First-principles data

Compound & Symmetry & Case & experiment & Theory & Mean atomic volume [Å3/atom] \\
\hline
AgCoO2 & R-3m & +1.5% uniaxial strain along [0001] & - & PBEsol & 10.8 \\
ordered Ga$_{0.625}$Al$_{0.375}$N & Cm & - & - & PBEsol & 11.0 \\
KNaNbO$_{6}$V & Pmmm & - & - & SevenNet-l3i5 (machine-learned potential) & 12.1 \\
2H-AlN & - & +1.6% (10$\bar{1}$0) biaxial strain & unstrained AlN (P63mc): volume 10.43 Å³/atom (diffraction) & MEAM (force field) & 10.6 \\
Mn$_{2}$PdZn & P4/mmm & -0.5% (001) biaxial strain & - & PBE & 14.6 \\
ordered Hf$_{0.25}$Zr$_{0.75}$O$_{2}$ & Pm & -2.4% (001) biaxial strain & - & MACE-MPA-0+D3(BJ) (machine-learned potential) & 11.8 \\
ordered W$_{0.25}$Mo$_{0.75}$Se$_{0.25}$Te$_{1.75}$ & Pm & - & - & r2SCAN+rVV10 & 25.6 \\
ordered WS$_{1.25}$Se$_{0.75}$ & Pm & Pm ordered phase, 35% dissimilar pairs & - & GFN1-xTB (tight binding) & 17.7 \\
HgPbSe$_{2}$ & P$\bar{4}$m2 & - & - & PBEsol+D3(BJ) & 32.7 \\
Hf$_{2}$Ti$_{7}$ & Amm2 & uniaxially strained by +1% along [100] & - & LDA & 17.1 \\
BeCdNCl & P3m1 & at 20 GPa & - & WC & 13.7 \\
SnGeO4 & Cmmm & - & - & PET-OMat-S+D3(BJ) (machine-learned potential) & 11.0 \\
Al$_{2}$MgS$_{2}$Se$_{2}$ & R$\bar{3}$m & - & - & MACE-MPA-0+D3(BJ) (machine-learned potential) & 22.2 \\
Bi$_{4}$ClO$_{4}$P & C2/m & - & - & LDA & 18.1 \\
ordered Sr$_{0.5}$Ca$_{0.5}$S$_{0.5}$Te$_{0.5}$ & R3m & - & - & rVV10 & 30.1 \\
ordered Ba$_{0.5}$Sr$_{0.5}$TiO$_{3}$ & P4/mmm & uniaxially strained by -3% along [001] & - & PET-OMat-S (machine-learned potential) & 12.5 \\
B$_{4}$CrW & P$\bar{6}$m2 & - & - & PBE & 8.6 \\
ordered Mg$_{0.5}$Cd$_{0.5}$SnO$_{3}$ & R3 & +0.75% (10$\bar{1}$0) biaxial strain & - & PBEsol & 12.2 \\
As$_{2}$MnV & P$\bar{3}$m1 & - & - & PET-OMat-S (machine-learned potential) & 15.9 \\
L11 CuNi & - & - & - & LAK & 11.5 \\
ordered MoS$_{1.5}$Se$_{0.5}$ & P$\bar{3}$m1 & P$\bar{3}$m1 ordered phase, 5% dissimilar pairs & - & MACE-MPA-0+D3(BJ) (machine-learned potential) & 18.4 \\
ordered Bi$_{2}$Se$_{0.5}$S$_{2.5}$ & P2$_{1}$/m & - & - & PET-OMat-S+D3(BJ) (machine-learned potential) & 24.7 \\
zinc-blende AlAs & - & -3% (001) biaxial strain & unstrained AlAs (F-43m): volume 22.67 Å³/atom (diffraction) & PBEsol & 22.2 \\
CCr$_{3}$N$_{3}$Ta & P3m1 & uniaxially strained by -0.8% along [0001] & - & PET-MAD-S 1.6 (machine-learned potential) & 8.9 \\